Calculated properties

revPBE run on Li3In in Fm-3m, on the lattice of Li3Hg (remark: without LO-TO splitting) finished: highest zone-center phonon = 407 cm-1
PBEsol run on δ-WN, -2.25% biaxial strain parallel to (0001) finished: lattice constant a = 2.783 Å, lattice constant c = 2.929 Å, density = 16.72 g/cm³, mean distance to the nearest neighbour = 2.174 Å, shortest distance from W to its first shell of neighbours = 2.174 Å, longest distance from W to its first shell of neighbours = 2.174 Å [lab value: unstrained WN (hexagonal, P-6m2): density = 15.94 g/cm³; unstrained WN (simple hexagonal, P-6m2): a = 2.893, c = 2.826 Å (298 K)]
r2SCAN run on orthorhombic Fe1 Se1 in Cmme, pressure: 2 GPa finished: density of states within about 0.4 eV of the Fermi level = 0.418 states/eV per atom, largest spin moment on one atom = 2.591 μB
PBEsol run on rhombohedral Ge1 Si7 in R3m, +1.5% uniaxial deformation along [0001] finished: hole mass (harmonic mean over directions) = 0.198 m_e, energy relative to the unstrained cell = 2.422 meV/atom, uniaxial stress, positive in tension = 2.564 GPa
revTPSS run on orthorhombic Co5 Ru3 in Pmm2, cell parameters taken from Fe3Co5 finished: magnetic moment = 0.93 μB/atom
PBEsol run on SnSi7 in P-43m, on the lattice of GeSi7 finished: shear modulus (Hill average) = 51.20 GPa, Young's modulus (Hill average) = 132.5 GPa, elastic constant C11 = 158.2 GPa, elastic constant C12 = 81.70 GPa, elastic constant C44 = 62.26 GPa, Poisson's ratio (Hill average) = 0.294
PBEsol run on rhombohedral Co7 Mo3 Nb2 W1 in R3m finished: density of states within about 0.4 eV of the Fermi level = 1.175 states/eV per atom, spin polarisation near the Fermi level = -5.92 %, largest spin moment on one atom = 0.977 μB
GW (G0W0@PBE) run on MoSSe in P-6m2 finished: calculated band gap = 1.08 eV [lab value: MoSSe (Janus 1H monolayer, P3m1): optical gap = 1.75 eV (monolayer, 77 K, photoluminescence)]
PBE run on trigonal Ge6 Si5 Sn1 in P3m1 finished: formation energy = 0.06 eV/atom
r2SCAN run on orthorhombic Cr1 O3 S6 W2 in Cmmm, cell parameters taken from W2MoS6O3 (remark: doubtful) finished: density of states within about 0.4 eV of the Fermi level = 0.643 states/eV per atom
HSE06@PBE run on orthorhombic Ge5 Si3 in Pmm2, uniaxial [100] strain of +1.5%, laterally clamped finished: calculated band gap = 0.93 eV
PBE run on C11b NbSi2 in I4/mmm, +0.5% biaxial strain parallel to (001) finished: density of states within about 0.2 eV of the Fermi level = 0.322 states/eV per atom, mean Fermi velocity = 6.614 10⁵ m/s, energy relative to the unstrained cell = 0.677 meV/atom, mean in-plane stress, positive in tension = 1.616 GPa
PET-MAD-S 1.6 (machine-learned potential) run on half-Heusler MgAuSn finished: lowest optical phonon at the zone centre (negative if imaginary) = 131.9 cm⁻¹
r2SCAN run on rhombohedral B1 In1 N1 Sb1 in R3m, +1.5% uniaxial deformation along [11-20] finished: calculated band gap = 0.00 eV
GFN1-xTB (tight binding) run on zinc blende AlP finished: volume = 21.5 Å³/atom
PBE run on orthorhombic O4 Ta1 W1 in Cmmm (remark: doubtful) finished: density of states within about 0.2 eV of the Fermi level = 0.445 states/eV per atom